Calculated properties

## Mg4CdSe5 (space group R3m), (11-20) surface
r2SCAN+rVV10 results
VBM depth below vacuum: 6.2 eV

## AlGa2N3 (space group Imm2, no. 44)
r2SCANh results
calculated smallest direct band-gap energy E_g,dir: 3.74 eV
calculated E_gap with SO coupling: 3.74 eV
mass per unit volume: 5.26 g/cm3
decomposition energy (negative if stable): 14 meV atom⁻¹
observed: AlGa2N3 (alloy, P63mc): band gap = 4.09 eV (film, photoluminescence peak)

## Mo2MgO4 (space group Fd-3m, no. 227)
HSE06 with spin-orbit coupling where it matters, over all directions results
remark: without spin-orbit coupling
average electron effective mass: 3.77 m₀

## ScSi2 (space group Cmcm, no. 63)
DFT (r2SCAN) results
formation enthalpy: -0.5 eV per atom

## SnAlV4 (space group Cmmm, no. 65)
DFT (r2SCAN) results
modulus of elasticity in shear: 81 GPa
Young's modulus E: 196 GPa

## kilchoanite (Ca3Si2O7), (201) facet
DFT (r2SCAN) results
remark: may be polar
surface energy σ: 1.4 J/m^2

## CdHg2MgTe4 (space group I-42m, no. 121), temperature: 300, grain: 20
DFT-PBEsol results
c-axis lattice thermal conductivity at room temperature (BTE, PBEsol): 0.88 W m⁻¹ K⁻¹

## TiHf7O16 (space group P1, no. 1)
r2SCANh results
calculated E_gap with SO coupling: 4.42 eV
mass per unit volume: 9.83 g/cm3
decomposition energy (negative if stable): 39 meV atom⁻¹